Nd2NiB10 (Pbam): calculated and measured properties

Volume: calculated: PBE 10.19 Å³/atom; r2SCAN 10.16 Å³/atom | lab: 10.14 Å³/atom (diffraction)